Simulation summary

compound, symmetry, system, theory, remark, result, expt.
cubic BiAgSrBa, "F-43m, no. 216", -, PET-OMAD-S (machine-learned potential), -, shear modulus (Hill average) 17.39 GPa; Young's modulus (Hill average) 44.07 GPa; elastic constant C11 58.87 GPa; elastic constant C12 17.83 GPa; elastic constant C44 15.57 GPa; Poisson's ratio (Hill average) 0.267, -
trigonal Cu3Nb2Ti2, "P3m1, no. 156", -, PET-MAD-S 1.6 (machine-learned potential), -, shear modulus (Hill average) 73.38 GPa; Young's modulus (Hill average) 188.9 GPa; elastic constant C11 255.2 GPa; elastic constant C12 106.6 GPa; elastic constant C13 86.53 GPa; elastic constant C33 262.5 GPa, -
Sb2S2Se, R-3m, -, LDA, doubtful: it relaxed to a cell whose proportions differ from the given one's by over 8%, shear modulus (Hill average) 32.65 GPa; Young's modulus (Hill average) 80.94 GPa; elastic constant C11 107.6 GPa; elastic constant C12 32.41 GPa; elastic constant C13 34.07 GPa; elastic constant C33 63.66 GPa, -
tetragonal CaRb2Br2I2, "I4/mmm, no. 139", on the lattice of Rb2CaCl2I2, r2SCAN, -, shear modulus (Hill average) 8.72 GPa; Young's modulus (Hill average) 23.33 GPa; elastic constant C11 62.16 GPa; elastic constant C12 13.60 GPa; elastic constant C13 9.11 GPa, -
tetragonal AuNb8, "I4/mmm, no. 139", -, SevenNet-0 (machine-learned potential), -, shear modulus (Hill average) 9.20 GPa; Young's modulus (Hill average) 27.14 GPa; elastic constant C11 203.6 GPa; elastic constant C12 159.2 GPa; elastic constant C13 159.8 GPa; elastic constant C33 205.4 GPa, -
LaCdPSe, R-3m, -, r2SCAN, -, shear modulus (Hill average) 14.46 GPa; Young's modulus (Hill average) 37.03 GPa; elastic constant C11 87.80 GPa; elastic constant C12 31.79 GPa; elastic constant C13 16.80 GPa, -
tetragonal SnNbTiHf, "P4mm, no. 99", -, PET-OMAD-S (machine-learned potential), -, shear modulus (Hill average) 38.86 GPa; Young's modulus (Hill average) 105.0 GPa; elastic constant C11 140.2 GPa; elastic constant C12 120.5 GPa; elastic constant C13 85.75 GPa; elastic constant C33 193.3 GPa, -
Mn3Ir2PdNi6, Pmm2, -, PET-OMat-S (machine-learned potential), -, shear modulus (Hill average) 96.06 GPa; Young's modulus (Hill average) 243.1 GPa; Poisson's ratio (Hill average) 0.265; longitudinal speed of sound in a polycrystal 5.152 km/s; transverse speed of sound in a polycrystal 2.913 km/s; elastic Debye temperature 417.6 K, -
triclinic RuW3S4, "P-1, no. 2", -, MACE-MPA-0 (machine-learned potential), -, shear modulus (Hill average) 48.98 GPa; Young's modulus (Hill average) 131.9 GPa; Poisson's ratio (Hill average) 0.347; longitudinal speed of sound in a polycrystal 4.546 km/s; transverse speed of sound in a polycrystal 2.203 km/s; elastic Debye temperature 292.1 K, -
tetragonal ScBiOS2, "P4/nmm, no. 129", -, vdW-DF-cx, -, shear modulus (Hill average) 34.89 GPa; Young's modulus (Hill average) 91.41 GPa; elastic constant C11 148.4 GPa; elastic constant C12 68.84 GPa; elastic constant C13 45.66 GPa; elastic constant C33 115.8 GPa, -
α-tungsten carbide, -, -, PET-MAD-S 1.6 (machine-learned potential), -, shear modulus (Hill average) 236.7 GPa; Young's modulus (Hill average) 576.5 GPa; elastic constant C11 591.9 GPa; elastic constant C12 171.1 GPa; elastic constant C13 192.8 GPa; elastic constant C33 798.2 GPa, "shear modulus 270 GPa (298 K), Young's modulus 703 GPa (298 K), C11 720 GPa (single crystal), C12 254 GPa (single crystal), C13 267 GPa (single crystal), C33 972 GPa (single crystal, ultrasonic pulse-echo)"
tetragonal In4Ta2Sc, "I4/mmm, no. 139", -, PET-MAD-S 1.6 (machine-learned potential), -, shear modulus (Hill average) 56.55 GPa; Young's modulus (Hill average) 144.2 GPa; elastic constant C11 155.1 GPa; elastic constant C12 91.95 GPa; elastic constant C13 58.06 GPa; elastic constant C33 239.1 GPa, -